CrPbO4 in Cmmm, (001) plane strained biaxially by +1% by GGA-PBEsol => volume 11.9 Å3/atom [observed: unstrained CrPbO4 (P21/c): volume = 14.67 Å³/atom (diffraction)]
B2 CoAl, under 6 GPa pressure by PET-OMAD-S (machine-learned potential) => volume 10.9 Å3/atom
Al2SbCl in R-3m by PET-OMat-S (machine-learned potential) => volume 24.8 Å3/atom
Co4GeSi3 in R3, -1% uniaxial strain along [11-20] by r²SCAN => volume 10.8 Å3/atom
GaBPSb in P3m1, (10-10) plane strained biaxially by +0.8% by PET-MAD-S 1.6 (machine-learned potential) => volume 19.4 Å3/atom
HgZnTe2 in P3m1 by Stillinger-Weber (force field) => volume 30.9 Å3/atom
Sn3SiGe4 in R3, (0001) plane strained biaxially by +2% by r²SCAN => volume 25.3 Å3/atom
MgSe in R3m by r2SCAN+D4 => volume 26.0 Å3/atom
AgNi2Al in F-43m by optB88-vdW => volume 13.2 Å3/atom
RbFeF4 in P4/mmm, (001) plane strained biaxially by +1% by GGA-PBEsol => volume 16.4 Å3/atom [observed: unstrained RbFeF4 (Pbcm): volume = 15.10 Å³/atom (diffraction)]
MgCu2-type ZrV2 by GGA-PBEsol => volume 15.9 Å3/atom [observed: volume = 17.09 Å³/atom (diffraction)]
rutile HfO2 by GGA-PBEsol => volume 12.4 Å3/atom [observed: HfO2 (P21/c): volume = 11.53 Å³/atom (diffraction)]